Simulation summary

We ran LDA on ordered Hf$_{0.5}$Zr$_{0.5}$O$_{2}$ [P$\bar{4}$m2] (+1.6% biaxial strain parallel to (001)) and found that its lattice parameter along the a axis is 3.604 Å, its cell length c is 5.074 Å, its mass per unit volume is 8.409 g/cm³, its mean nearest-neighbour distance is 2.075 Å, its minimum distance from Hf to its nearest neighbors is 2.072 Å and its maximum distance from Hf to its first-shell neighbors is 2.345 Å. When Nb$_{2}$W$_{2}$Se$_{7}$Te [Cm] (+3% biaxial (100) strain at constant perpendicular cell length) is calculated with PBE+D3(BJ) (remark: doubtful), the density of states within about 0.4 eV of the Fermi energy is 0.456 states/eV per atom. We ran GLLB-SC on SnSi3O8 [P2/m] (+1.6% biaxial strain in the (001) plane) and found that its computed direct band gap is 5.362 eV. We ran SevenNet-l3i5 (machine-learned potential) on MgZnGe$_{2}$O$_{6}$ [R3] and found that its elastic modulus C$_{44}$ is 47.19 GPa, its Poisson's ratio (Voigt–Reuss–Hill average) is 0.309, its aggregate compressional wave velocity V$_{P}$ is 6.887 km s⁻¹, its transverse acoustic velocity v$_{T}$ in polycrystalline form is 3.623 km s⁻¹ and its Debye temperature (elastic) is 555.7 K. We ran PET-OMAD-S (machine-learned potential) on YScGaN$_{3}$ [P3m1] (-3% biaxial (0001) strain at constant perpendicular cell length) and found that its E$_{strained}$ − E$_{unstrained}$ is 32.91 meV per atom and its average in-plane stress (σ$_{xx}$ + σ$_{yy}$)/2 (tensile > 0) is -16.23 GPa. When D022 tantalum trialuminide (+2% axial strain in the [110] direction) is calculated with PET-OMat-S (machine-learned potential) (remark: without LO-TO splitting), the highest-frequency Γ mode without LO–TO splitting is 355 cm⁻¹. We ran PET-OMat-S+D3(BJ) (machine-learned potential) on BiSbSeTe$_{2}$ [R3m] (+3.6% biaxial strain parallel to (0001)) (remark: without LO-TO splitting) and found that its highest-frequency Γ mode without LO–TO splitting is 159 cm⁻¹. When CdI2-type platinum diselenide is calculated with PBE+D3(BJ), the lowest Γ-point phonon frequency excluding acoustic modes (imaginary reported as negative) is 159.1 cm⁻¹. We ran SevenNet-0 (machine-learned potential) on Sn$_{2}$PbSeTe$_{2}$ [P3m1] and found that its isotropic shear modulus μ (Hill approximation) is 12.54 GPa, its Hill Young's modulus E$_{H}$ is 34.00 GPa, its elastic modulus C$_{11}$ is 56.83 GPa, its elastic modulus C$_{12}$ is 31.41 GPa, its elastic modulus C$_{13}$ is 31.44 GPa and its elastic modulus C$_{33}$ is 52.51 GPa. Experiment gives Ag (Fm-3m) at ambient pressure a volume of 17.06 Å³/atom (diffraction). When Ag [Fm-3m] (at 6 GPa) is calculated with optB88-vdW, the volume per atom is 17.2 Å3/atom. When FeNbTe4 [Pm] (+3% biaxial strain in the (001) plane) is calculated with rev-vdW-DF2, the volume per atom is 25.3 Å3/atom. Experimentally, KAlH4 (phase not stated) has a density of 1.28 g/cm³ (experimental density, tetragonal). When potassium aluminum hydride [I$\bar{4}$m2] is calculated with GGA-PBE, the mass per unit volume is 1.205 g/cm³, the mean nearest-neighbour distance is 1.835 Å, the lattice parameter along the a axis is 6.896 Å, the cell length c is 4.063 Å and the average distance from the K site to its 8 nearest neighbors is 2.902 Å.